DFT results

| crystal | symmetry | case | functional | mean atomic volume [A^3/atom] | measured |
|---|---|---|---|---|---|
| Pb₂MgS₂Se | P3̄m1 | - | PBEsol | 24 | - |
| YRh2Ge2 | I4/mmm | - | r2SCAN | 17 | volume = 17.18 Å³/atom (diffraction) |
| wurtzite silicon carbide | - | - | PET-OMat-S+D3(BJ) (machine-learned potential) | 10 | volume = 10.34 Å³/atom (diffraction) |
| Sn₃Se₂Te | P3̄m1 | - | r2SCAN | 29 | - |
| β-cristobalite SiO2 | I-42d | - | PBEsol | 15 | SiO2 (P3121): volume = 12.58 Å³/atom (diffraction) |
| L12 YPt3 | Pm-3m | - | PBE | 17 | volume = 16.84 Å³/atom (diffraction) |
| CaAlSiH | P3m1 | ε_biax = -2% in the (0001) plane | PET-OMAD-S (machine-learned potential) | 16 | - |
| gamma-titanium aluminide | P4/mmm | under 4 GPa pressure | EAM (force field) | 16 | - |
| Ti | P6/mmm | -1.5% biaxial strain in the (0001) plane | MEAM (force field) | 17 | unstrained Ti (P63/mmc): volume = 17.66 Å³/atom (diffraction) |
| NiAgCu₂ | P4/mmm | - | PET-OMat-S (machine-learned potential) | 13 | - |
| InAlN₂ | P3m1 | ε_biax = -3.6% in the (101̄0) plane | PBE | 13 | - |
| zinc-blende GaAs | F-43m | at 8 GPa | GFN1-xTB (tight binding) | 22 | GaAs (F-43m) at ambient pressure: volume = 22.59 Å³/atom (diffraction) |
| galena (lead sulfide) | - | - | MS2 | 26 | volume = 25.86 Å³/atom (120 K, diffraction) |
| L21 ZrCu₂In | - | - | PBEsol | 16 | volume = 16.15 Å³/atom (diffraction) |
| cubic tin telluride | - | - | PBE | 33 | volume = 31.45 Å³/atom (diffraction) |
| MgZnO₂ | R3̄m | - | SevenNet-0 (machine-learned potential) | 10 | - |
| In₂NP | P4̄m2 | - | r2SCAN | 20 | - |
| calcite calcium carbonate | - | - | PBE | 13 | volume = 12.25 Å³/atom (diffraction) |
| Nowotny–Juza LiCdAs | - | - | LDA | 19 | - |
| Pt₂Ga₃ | P3̄m1 | - | LAK | 17 | volume = 15.95 Å³/atom (diffraction) |
| calcium magnesium metasilicate | R3̄ | - | PBEsol | 11 | CaMgSi2O6 (C2/c): volume = 10.98 Å³/atom (diffraction) |
| KO3Cl phase II | R3m | - | MACE-MPA-0+D3(BJ) (machine-learned potential) | 18 | KO3Cl (P21/m): volume = 17.05 Å³/atom (diffraction) |
| beryllium | P6₃/mmc | under 6 GPa pressure | PBEsol | 8 | Be (P63/mmc) at ambient pressure: volume = 8.11 Å³/atom (diffraction) |
| delta-Pd₂Al₃ | - | - | EAM (force field) | 18 | - |